{"compound": "Zn2SeS", "space_group": "P-4m2", "method": "r2SCAN+rVV10", "theoretical smallest direct gap [eV]": 2.161}
{"compound": "LiHF2", "space_group": "R-3m, rhombohedral", "method": "HSE06@PBE", "theoretical smallest direct gap [eV]": 10.28}
{"compound": "KLiBi2O6", "space_group": "R32", "system": "-3% uniaxial strain along [1-100]", "method": "HSE06@PBE", "theoretical smallest direct gap [eV]": 0.863}
{"compound": "Al3AsSb2", "space_group": "Imm2, orthorhombic", "method": "PBEsol", "theoretical smallest direct gap [eV]": 1.085}
{"compound": "Bi3Te2Se", "space_group": "P3m1, trigonal", "method": "HSE06", "remark": "doubtful: the step to a band edge, which was taken from another method's bands, may not hold here", "theoretical smallest direct gap [eV]": 0.382}
{"compound": "ordered Hf0.5Zr0.5O2", "space_group": "P-4m2, tetragonal", "method": "HSE06@PBE", "theoretical smallest direct gap [eV]": 6.347}
{"compound": "AlBiFe2O6", "space_group": "R3, rhombohedral", "method": "HSE06", "theoretical smallest direct gap [eV]": 2.672, "largest local magnetic moment (spin contribution) [Bohr magnetons]": 4.131}
{"compound": "BiNbBr8", "space_group": "C2/m, monoclinic", "method": "HSE03", "theoretical smallest direct gap [eV]": 0.680}
{"compound": "Li3PS4", "space_group": "I-42m", "system": "+0.75% biaxial strain in the (110) plane", "method": "HSE06@PBE", "theoretical smallest direct gap [eV]": 3.885}
{"compound": "hexagonal H2CdO2", "system": "-0.8% equibiaxial strain in (0001)", "method": "HSE06@PBE", "theoretical smallest direct gap [eV]": 3.666}
{"compound": "K3TiF7", "space_group": "P4/mbm", "method": "r²SCAN", "theoretical smallest direct gap [eV]": 3.818}
{"compound": "ScZnInO4", "space_group": "R3m", "system": "-1% biaxial strain in the (0001) plane", "method": "PBE", "theoretical smallest direct gap [eV]": 1.766}
{"compound": "PtP2SnSe6", "space_group": "C2, monoclinic", "method": "HSE06@PBE", "theoretical smallest direct gap [eV]": 1.312}
{"compound": "ordered Si0.5Ge0.375Sn0.125", "space_group": "Pm, monoclinic", "system": "-1% equibiaxial strain in (001)", "method": "HSE06", "theoretical smallest direct gap [eV]": 0.594}
{"compound": "ordered Rb0.5Li0.5F", "space_group": "C2/c, monoclinic", "system": "+0.8% axial strain in the [100] direction", "method": "HSE06@PBE", "theoretical smallest direct gap [eV]": 8.631}
{"compound": "WMoSe4", "space_group": "P-6m2", "expt.": "WMoSe4 (alloy, P63/mmc): smallest direct gap = 1.56 eV (optical absorption at room temperature)", "method": "GW (G0W0 from PBE)", "remark": "doubtful: the result may have an error that comes from the set-up or the analysis", "theoretical smallest direct gap [eV]": 1.333}
{"compound": "AgCl", "space_group": "P63/mmc", "expt.": "AgCl (Fm-3m): smallest direct gap = 5.15 eV (single crystal, direct transition at zone centre)", "method": "HSE06+D3(BJ)", "theoretical smallest direct gap [eV]": 2.873}
{"compound": "AuCu2I3", "space_group": "P3m1, trigonal", "system": "+2.4% axial strain in the [11-20] direction", "method": "r2SCANh", "theoretical smallest direct gap [eV]": 1.639}
{"compound": "BaSrZrTiO6", "space_group": "Pmm2, orthorhombic", "system": "+1.5% axial strain in the [001] direction", "method": "GW (G0W0 from PBEsol)", "theoretical smallest direct gap [eV]": 4.212}
{"compound": "Na2AgBi3S6", "space_group": "C2/m, monoclinic", "method": "LDA", "theoretical smallest direct gap [eV]": 1.258}
{"compound": "Al4P2AsSb", "space_group": "Pmm2, orthorhombic", "method": "PBE+D3(BJ)", "theoretical smallest direct gap [eV]": 0.715}
{"compound": "ordered WS0.75Se1.25", "space_group": "Cm, monoclinic", "system": "ordered Cm structure with 45% unlike-atom pairs", "method": "PBE0@PBE", "theoretical smallest direct gap [eV]": 2.486}
{"compound": "ordered Sn0.5Si0.5C", "space_group": "P3m1, trigonal", "system": "-3% axial strain in the [0001] direction", "method": "GW (G0W0 from PBEsol)", "theoretical smallest direct gap [eV]": 2.823}
{"compound": "rutile TiO2", "space_group": "P42/mnm", "expt.": "smallest direct gap = 3.2 eV (rutile)", "method": "GW (G0W0 from PBE)", "theoretical smallest direct gap [eV]": 3.123}